- fluoroperovskite cesium calcium fluoride: PET-OMat-S (machine-learned potential) mean atomic volume 19.2 Å^3/atom
- ordered Sn0.125Si0.875C (space group R3m), ε_[0001] = -1.5%, uniaxial: PET-OMAD-S+D3(BJ) (machine-learned potential) mean atomic volume 10.7 Å^3/atom
- theta-alumina: PW91 mean atomic volume 9.7 Å^3/atom; vs experiment: volume = 9.37 Å³/atom (diffraction)
- HfSTe (space group P-6m2): PBE+D3(BJ) mean atomic volume 24.5 Å^3/atom
- NbRuSb half-Heusler: GGA-PBE mean atomic volume 19.8 Å^3/atom
- SrCdZnAs2 (space group P3m1), +2% (0001) biaxial strain: GGA-PBEsol mean atomic volume 24.1 Å^3/atom
- CoSnF6 (space group Fm-3m): r²SCAN+rVV10 mean atomic volume 15.7 Å^3/atom; vs experiment: CoSnF6 (R-3): volume = 13.65 Å³/atom (diffraction)
- Ga4PAs2Sb (space group Pm), -2.4% biaxial strain in the (001) plane: PET-MAD-S 1.6 (machine-learned potential) mean atomic volume 22.7 Å^3/atom
- ordered Hf0.2Ti0.8N (space group R-3m): GFN1-xTB (tight binding) mean atomic volume 9.4 Å^3/atom
- Zr2Al3C4 (space group P63/mmc): PET-MAD-S 1.6 (machine-learned potential) mean atomic volume 12.0 Å^3/atom
- ZrI4 (zirconium tetraiodide) (space group P2/c), ε_[100] = -2.4%, uniaxial: PBE+D3(BJ) mean atomic volume 39.4 Å^3/atom
- ErNb (space group P-6m2): PET-OMat-S (machine-learned potential) mean atomic volume 23.0 Å^3/atom